Simulation summary

## M-NdTaO$_4$
HSE06 results
volume: 13.2 A^3/atom
measured: volume 13.12 Å³/atom (diffraction)

## tetragonal La2 Sb1 (I4/mmm, no. 139)
r²SCAN+rVV10 results
volume: 32.5 A^3/atom
measured: volume 32.32 Å³/atom (diffraction)

## triclinic Ba7 O32 W8 Zn1 (P1, no. 1), treated as non-magnetic
B3LYP results
volume: 17.2 A^3/atom

## tetragonal Ba2 Lu1 O4 (I4/mmm, no. 139)
r2SCAN results
volume: 17.5 A^3/atom

## rhombohedral Co2 Mn5 (R$\bar{3}$m, no. 166)
r2SCAN results
volume: 12.7 A^3/atom

## rhombohedral Mg4 Se3 Te1 (R3m, no. 160)
r2SCAN results
volume: 28.1 A^3/atom

## orthorhombic Al1 Ga1 N2 (Pmc2$_1$, no. 26)
HSE06 results
volume: 10.9 A^3/atom

## orthorhombic B2 Co1 Mo2 (Immm, no. 71)
r2SCAN results
volume: 10.1 A^3/atom

## W8Cr (R-3)
r2SCAN results
volume: 15.5 A^3/atom

## tetragonal Cu4 Ni3 Zn1 (P4/mmm, no. 123)
r2SCAN results
volume: 11.2 A^3/atom

## Nb4Fe2N (Fd-3m)
r2SCAN results
volume: 14.2 A^3/atom

## triclinic F4 Gd1 Na1 (P1, no. 1)
r2SCAN results
volume: 12.5 A^3/atom

## triclinic Ca16 O48 Y1 Zr15 (P$\bar{1}$, no. 2)
r²SCAN0 results
volume: 12.8 A^3/atom

## orthorhombic Fe5 Pt3 (Cmmm, no. 65)
r2SCAN results
volume: 13.6 A^3/atom

## monoclinic Cs1 La1 P2 S6 (P2$_1$/c, no. 14)
r2SCAN results
volume: 27.1 A^3/atom

## RuCuZn2 (Fm-3m)
r2SCAN results
volume: 12.9 A^3/atom

## CuInSeS (I212121)
r2SCAN results
volume: 22.8 A^3/atom

## tetragonal La2 Ru2 Sn1 (P4/mbm, no. 127)
r2SCAN results
volume: 23.4 A^3/atom

## Y4GeTe4 (C2/m)
r²SCANh results
volume: 31.7 A^3/atom

## monoclinic Ge32 Ru1 Sc15 (Cm, no. 8)
r2SCAN results
volume: 18.2 A^3/atom

## trigonal C1 O2 Ti6 (P$\bar{3}$1m, no. 162)
r2SCAN results
volume: 12.4 A^3/atom

## triclinic Co6 Ni5 (P$\bar{1}$, no. 2)
r2SCAN results
volume: 10.6 A^3/atom

## FeCr4Sn3(PO4)8 (Cm)
r²SCAN+U results
volume: 11.8 A^3/atom

## tetragonal As2 K2 P1 Pt4 (I$\bar{4}$m2, no. 119)
r2SCAN results
volume: 19.6 A^3/atom

## BaSnSb2 (I4/mcm)
r²SCAN+rVV10 results
volume: 33.5 A^3/atom

## BaLa2CoO5 (P4/mbm)
r2SCAN results
volume: 15.0 A^3/atom

## BiTiNbO6 (P1)
r²SCAN+rVV10 results
volume: 13.3 A^3/atom

## rhombohedral O3 Y2 (R$\bar{3}$, no. 148)
HSE06 results
volume: 14.9 A^3/atom
measured: O3 Y2 (Ia-3): volume 14.87 Å³/atom (diffraction)

## cubic perovskite CaSnO$_3$ (Pm$\bar{3}$m, no. 221), treated as non-magnetic
r2SCAN results
volume: 12.9 A^3/atom
measured: CaSnO3 (Pm-3m): volume 10.97 Å³/atom (diffraction)

## rhombohedral F48 Hf8 Mg1 Zn7 (R$\bar{3}$, no. 148)
PBE0 results
volume: 16.3 A^3/atom

## tetragonal Ca1 Co2 Ge2 (I4/mmm, no. 139)
r2SCAN results
volume: 16.0 A^3/atom

## Ti6C3N2H (C2/m)
r2SCAN results
volume: 9.8 A^3/atom